According to LDA, an isolated sheet of rhombohedral graphite (carbon) (No. 166) (3-layer-thick film) (remark: doubtful) has a workfunction of 4.52 eV. Experimentally, C (graphene monolayer, P63/mmc) has a work function of 4.4 eV (monolayer, UPS).
At the PBE+D3(BJ) level, an isolated sheet of niobium diselenide (No. 194) (2-layer-thick film) (remark: doubtful) shows a workfunction of 5.54 eV.
At the r²SCAN level, the (10-10) surface of WMoN2 (P-3m1) (9.8 Å film) shows a workfunction of 4.29 eV.
At the PW91 level, the hcp germanium(0001) surface (No. 194) (7.5 Å thick film) shows a workfunction of 4.54 eV. As measured, Ge (Fd-3m) has a work function of 4.58 eV.
At the r²SCAN level, the ordered NbAs1.5P0.5(010) surface (No. 8) (10.0 Å thick film) shows a workfunction of 4.49 eV.
According to GGA-PBEsol, a (10-10) slab of cobalt nickel silicide (Co2NiSi6) (No. 164) (9.8 Å thick film) has a workfunction of 5.02 eV.
At the GGA-PBEsol level, a (010) slab of palladium platinum germanide (PdPt5Ge3) (No. 38) (5.9 Å thick film) shows a workfunction of 5.13 eV.
At the GGA-PBE level, the C16 Zr2Ni(101) surface (No. 140) (8.2 Å thick film) shows a workfunction of 3.51 eV.
According to GGA-PBEsol, the alpha-sodium cobalt oxide(11-20) surface (10.1 Å thick film) has a workfunction of 3.28 eV.
At the GGA-PBEsol level, a (001) slab of tantalum niobium carbide (TaNb2C3) (No. 139) (13.4 Å thick film) shows a workfunction of 3.63 eV.
At the GGA-PBE level, the (10-10) surface of delta′-NbN (P63/mmc) (7.7 Å film) shows a workfunction of 3.47 eV. In the lab, NbN (phase not stated) shows a work function of 3.92 eV.
According to GGA-PBE, the corundum-type titanium(III) oxide(0001) surface (9.3 Å thick film) has a workfunction of 3.21 eV. Experimentally, Ti2O3 (R-3c) has a work function of 3.9 eV (single crystal, (10-12) face, UHV cleaved).
At the PW91 level, the (11-20) surface of 6R-CaSi2 (R-3m) (7.7 Å film) shows a workfunction of 3.54 eV.
At the GGA-PBEsol level, the ordered CrP0.5As0.5(100) surface (No. 31) (7.8 Å thick film) (remark: doubtful) shows a workfunction of 4.52 eV.
At the LDA level, a (0001) slab of lithium iron germanide (LiFe6Ge4) (No. 166) (6.4 Å thick film) shows a workfunction of 4.95 eV.
At the r²SCAN level, the L12 trinickel aluminide(111) surface (6.1 Å thick film) (remark: doubtful) shows a workfunction of 4.79 eV.
At the GGA-PBEsol level, the AuCu3-type LuPd3(111) surface (9.3 Å thick film) shows a workfunction of 4.34 eV.
At the GGA-PBE level, a (11-20) slab of cadmium nickel selenide (CdNiSe2) (No. 160) (4.1 Å thick film) shows a workfunction of 5.13 eV.
According to GGA-PBEsol, the ordered Mg0.6Zn0.4O(100) surface (No. 12) (12.9 Å thick film) has a workfunction of 5.13 eV.
According to GGA-PBE, the (010) surface of MnP-type PdSi (Pnma) (6.9 Å film) has a workfunction of 4.56 eV.
At the GGA-PBEsol level, the FeSi-type RuGe(001) surface (7.2 Å thick film) shows a workfunction of 4.70 eV.
At the GGA-PBEsol level, the orthorhombic dicobalt phosphide(001) surface (13.1 Å thick film) shows a workfunction of 4.94 eV.
According to PBE+rVV10L, a (100) slab of VIr3 intermetallic (No. 139) (9.5 Å thick film) has a workfunction of 5.07 eV.
According to r2SCAN+SOC, a (10-10) slab of molybdenum niobium arsenide (MoNbAs2) (No. 164) (8.6 Å thick film) has a workfunction of 4.59 eV.